Simulation summary

With HSE06@PBE, we obtain for Si8CGe7 (C2) ((001) in-plane biaxial strain of +1.5%) a calculated direct band gap of 0.976 eV.
Calculations on Pb2HfSnS6 (Pmm2) with PBE yield a volume per atom of 27.5 Å3/atom.
Calculations on ordered Ga0.75Al0.25P (P3m1) with GLLB-SC yield a directional harmonic mean hole mass ⟨1/m_h*⟩⁻¹ of 0.332 m0.
Calculations on ordered MoSe1.25Te0.75 (P3m1) with HSE06@PBE yield a calculated direct band gap of 1.130 eV.
With PBEsol, we obtain for ordered Zr0.5Ti0.5Si (P2/m) a density of states within about 0.2 eV of the Fermi energy of 0.494 states/eV per atom, a Fermi velocity averaged over the Fermi surface of 4.115 10⁵ m/s, an intraband plasma frequency ω_p (isotropic average) of 4.577 eV and a mean ρ_0 × λ over crystal directions of 13.06 10⁻¹⁶ Ω m².
With HSE06+D3(BJ)-ATM, we obtain for LaSc2RuO6 (R3) a magnetization M of 0.10 μB/atom.
With PET-OMat-S (machine-learned potential), we obtain for Bi2InGaO6 (P-6m2) a volume per atom of 14.8 Å3/atom.
Calculations on GaSiGe2 (P1) (P1 ordered phase, 62% dissimilar pairs) with PBE+D3(BJ) (remark: doubtful: it includes the strain energy of another functional's geometry) yield an enthalpy of formation of 0.16 eV/atom.
With PBE0, we obtain for AlVO4 (P-421m) (at 4 GPa) a calculated E_gap of 2.79 eV.
Calculations on orthorhombic CaTiO3 (Pnma) with r2SCAN yield a cell parameter a of 5.461 Å, a length of lattice vector b of 7.639 Å, a c lattice constant of 5.376 Å, a mass per unit volume of 4.026 g cm⁻³, an average nearest-neighbor distance ⟨d_NN⟩ of 2.036 Å and a minimum first-shell distance around Ti of 1.955 Å. In the lab, it shows a = 5.437 Å (powder XRD, on the paper's own axes) and a density of 4.1 g/cm³ (293 K).
Calculations on ordered W0.625Mo0.375 (P2) (pressure: 16 GPa) with AM05 yield a density of states within about 0.2 eV of the Fermi energy of 0.487 states/eV per atom.
Calculations on Ba2GdInTe5 (Cmc21) with PBE+U yield a highest spin moment of any atom of 6.890 Bohr magnetons.
With SevenNet-0 (machine-learned potential), we obtain for La2TiScO6 (P4/mmm) a volume per atom of 12.9 Å3/atom.
Calculations on HgF2 (Fm-3m) (at 10 GPa) with GW (G0W0@PBE) yield a calculated direct band gap of 2.716 eV.
Calculations on Ni8SiGe3 (P-6m2) with PBE yield a calculated E_gap of 0.00 eV.
Calculations on Zn3SSe2 (Imm2) with WC yield a calculated direct band gap of 1.192 eV.